{"formula": "trigonal CdZnS2", "sg": "P3m1", "case": "bromine at the sulfur position (Br_S) (next to 3 Cd and 1 Zn), site fraction 1/18", "xc": "GGA-PBEsol", "theoretical largest spacing between adjacent energy levels near the Fermi level [eV]": 1.263, "theoretical highest occupied to lowest unoccupied eigenvalue gap [eV]": 0.000}
{"formula": "Zn6Se3TeS2", "sg": "P2", "xc": "PBE+D3", "theoretical largest spacing between adjacent energy levels near the Fermi level [eV]": 0.448, "theoretical highest occupied to lowest unoccupied eigenvalue gap [eV]": 0.448}
{"formula": "Cd3S2Se", "sg": "P31m", "case": "neutral S vacancy (site 2 of 2), 36-atom cell", "xc": "PBE0@PBE", "theoretical largest spacing between adjacent energy levels near the Fermi level [eV]": 3.219, "theoretical highest occupied to lowest unoccupied eigenvalue gap [eV]": 3.219}
{"formula": "rhombohedral K5CuSb2", "sg": "R-3m", "case": "lead at the copper position (Pb_Cu), (0001) biaxial strain ε_∥ = +1.2% (ordered-cell indexing), 25% Pb", "xc": "GGA-PBE", "theoretical largest spacing between adjacent energy levels near the Fermi level [eV]": 0.222, "theoretical highest occupied to lowest unoccupied eigenvalue gap [eV]": 0.222}
{"formula": "monoclinic LaCu2InO4", "sg": "C2/m", "case": "nitrogen at the oxygen position (N_O) (2-fold site), (001) biaxial strain ε_∥ = +2% (ordered-cell indexing), 25% N", "xc": "HSEsol", "remark": "doubtful", "theoretical largest spacing between adjacent energy levels near the Fermi level [eV]": 1.326}
{"formula": "anatase-type ZrO2", "sg": "I41/amd", "xc": "GGA-PBEsol", "theoretical largest spacing between adjacent energy levels near the Fermi level [eV]": 3.905, "theoretical highest occupied to lowest unoccupied eigenvalue gap [eV]": 3.905, "experiment": "ZrO2 (P21/c): band gap = 5.5 eV"}
{"formula": "rhombohedral indium gallium zinc oxide", "sg": "R3m", "case": "neutral oxygen vacancy defect (Vac_O) (next to 1 Ga and 3 Zn), 28 atoms per supercell", "xc": "HSE06@PBE", "theoretical largest spacing between adjacent energy levels near the Fermi level [eV]": 1.393, "theoretical highest occupied to lowest unoccupied eigenvalue gap [eV]": 1.393, "experiment": "undoped InGaZnO4 (R-3m): band gap = 3.27 eV (powder, optical gap)"}
{"formula": "rutile hafnium(IV) oxide", "case": "neutral interstitial hydrogen (H_i), 24 atoms per supercell", "xc": "GGA-PBEsol", "theoretical largest spacing between adjacent energy levels near the Fermi level [eV]": 4.036, "theoretical highest occupied to lowest unoccupied eigenvalue gap [eV]": 0.000, "experiment": "undoped HfO2 (phase not stated): band gap = 5.9 eV"}
{"formula": "rhombohedral Al5P2As3", "sg": "R3m", "xc": "PBEsol+D3(BJ)", "theoretical largest spacing between adjacent energy levels near the Fermi level [eV]": 1.206, "theoretical highest occupied to lowest unoccupied eigenvalue gap [eV]": 1.206}
{"formula": "triclinic Li5TiP3", "sg": "P-1", "case": "neutral titanium vacancy defect (Vac_Ti), 36 atoms per supercell", "xc": "GGA-PBEsol", "theoretical largest spacing between adjacent energy levels near the Fermi level [eV]": 0.898, "theoretical highest occupied to lowest unoccupied eigenvalue gap [eV]": 0.000}
{"formula": "Ge2Si5", "sg": "Cm", "case": "neutral Ge-on-Si antisite (site 2 of 10), 42-atom cell", "xc": "HSE06 hybrid DFT", "remark": "doubtful: the step to a band edge, which was taken from another method's bands, may not hold here", "theoretical largest spacing between adjacent energy levels near the Fermi level [eV]": 1.229, "theoretical highest occupied to lowest unoccupied eigenvalue gap [eV]": 1.229}
{"formula": "rock salt magnesium selenide", "case": "neutral selenium vacancy defect (Vac_Se), 32 atoms per supercell", "xc": "HSE06@PBE", "theoretical largest spacing between adjacent energy levels near the Fermi level [eV]": 1.159, "theoretical highest occupied to lowest unoccupied eigenvalue gap [eV]": 1.159, "experiment": "undoped MgSe (zinc blende, F-43m): band gap = 4.05 eV (300 K)"}
{"formula": "Bi2O2Se", "sg": "I4/mmm", "case": "neutral Bi interstitial, 25-atom cell", "xc": "GGA-PBEsol", "theoretical largest spacing between adjacent energy levels near the Fermi level [eV]": 0.288, "theoretical highest occupied to lowest unoccupied eigenvalue gap [eV]": 0.000}
{"formula": "cubic MgZnRh4O8", "sg": "F-43m", "case": "neutral oxygen vacancy defect (Vac_O) (next to 3 Rh and 1 Zn), 28 atoms per supercell", "xc": "RPBE", "theoretical largest spacing between adjacent energy levels near the Fermi level [eV]": 0.749, "theoretical highest occupied to lowest unoccupied eigenvalue gap [eV]": 0.749}
{"formula": "rhombohedral sodium bismuth disulfide", "sg": "R-3m", "xc": "DFT-LDA", "theoretical largest spacing between adjacent energy levels near the Fermi level [eV]": 1.253, "theoretical highest occupied to lowest unoccupied eigenvalue gap [eV]": 1.253, "experiment": "NaBiS2 (alloy, Fm-3m): band gap = 1.4 eV (nanostructure, optical absorption)"}
{"formula": "WO3", "sg": "P4/nmm", "case": "Nb substituting for W, 12.5% Nb", "xc": "GGA-PBE", "remark": "doubtful", "theoretical largest spacing between adjacent energy levels near the Fermi level [eV]": 0.877, "experiment": "undoped WO3 (monoclinic, P21/c): band gap = 2.8 eV"}
{"formula": "hexagonal In2GaAlO6", "sg": "P-6m2", "xc": "HSE06@PBE", "theoretical largest spacing between adjacent energy levels near the Fermi level [eV]": 3.187, "theoretical highest occupied to lowest unoccupied eigenvalue gap [eV]": 3.187}
{"formula": "monoclinic potassium metaniobate", "sg": "Pm", "case": "tungsten at the niobium position (W_Nb), doped at 1 in 6, biaxially strained by +2.25% in the (001) plane", "xc": "DFT-LDA", "theoretical largest spacing between adjacent energy levels near the Fermi level [eV]": 1.517, "theoretical highest occupied to lowest unoccupied eigenvalue gap [eV]": 0.000}
{"formula": "rhombohedral Mg3Zn4O7", "sg": "R3m", "case": "neutral magnesium-on-zinc antisite (Mg_Zn) (site 4 of 4), 42 atoms per supercell", "xc": "HSE06@PBE", "theoretical largest spacing between adjacent energy levels near the Fermi level [eV]": 3.064, "theoretical highest occupied to lowest unoccupied eigenvalue gap [eV]": 3.064}
{"formula": "monoclinic In2GaAl2As5", "sg": "Cm", "case": "neutral aluminum-on-indium antisite (Al_In) (site 2 of 2), 30 atoms per supercell", "xc": "PBE0@PBE", "theoretical largest spacing between adjacent energy levels near the Fermi level [eV]": 1.621, "theoretical highest occupied to lowest unoccupied eigenvalue gap [eV]": 1.621}
{"formula": "Al4Sb3As", "sg": "P-43m", "case": "neutral O interstitial, 32-atom cell", "xc": "PBE0@PBE", "theoretical largest spacing between adjacent energy levels near the Fermi level [eV]": 2.027, "theoretical highest occupied to lowest unoccupied eigenvalue gap [eV]": 2.027}
{"formula": "W2S3Se", "sg": "P3m1", "case": "under +1% of biaxial strain in the (0001) plane", "xc": "DFT-LDA", "theoretical largest spacing between adjacent energy levels near the Fermi level [eV]": 0.754, "theoretical highest occupied to lowest unoccupied eigenvalue gap [eV]": 0.754}
{"formula": "Bi3InS3Se3", "sg": "Cm", "xc": "HSE06 hybrid DFT", "theoretical largest spacing between adjacent energy levels near the Fermi level [eV]": 0.963, "theoretical highest occupied to lowest unoccupied eigenvalue gap [eV]": 0.963}
{"formula": "rhombohedral Ge3Si3N8", "sg": "R3", "xc": "HSE06@PBE", "theoretical largest spacing between adjacent energy levels near the Fermi level [eV]": 4.309, "theoretical highest occupied to lowest unoccupied eigenvalue gap [eV]": 4.309}